[GGA-PBEsol] MgZnO2 (P-4m2): volume per atom = 12 Å^3/atom
[PET-OMAD-S (machine-learned potential)] ordered ZnGe0.5Si0.5N2 (No. 7): volume per atom = 11 Å^3/atom
[r²SCAN] Al2AsN (No. 8): volume per atom = 16 Å^3/atom
[GGA-PBE] Al5NiPt2Ru2 (No. 99): volume per atom = 14 Å^3/atom
[PET-OMat-S+D3(BJ) (machine-learned potential)] AsPS3 (No. 14): volume per atom = 22 Å^3/atom
[DFT-LDA] BrClMgNa4Te2 (No. 107): volume per atom = 25 Å^3/atom
[GGA-PBEsol] Au (Fm-3m): volume per atom = 17 Å^3/atom; vs experiment: volume = 16.88 Å³/atom (293 K, diffraction)
[GGA-PBE] NbP (No. 109): volume per atom = 16 Å^3/atom
[GGA-PBE] Al2CNTi4 (No. 164): volume per atom = 14 Å^3/atom
[GGA-PBE] α-Fe: volume per atom = 11 Å^3/atom; vs experiment: volume = 11.84 Å³/atom (diffraction)
[GGA-PBE] CLi4SrTe (No. 160): volume per atom = 18 Å^3/atom
[PET-OMAD-S (machine-learned potential)] L12 Ag3Au (No. 221): volume per atom = 17 Å^3/atom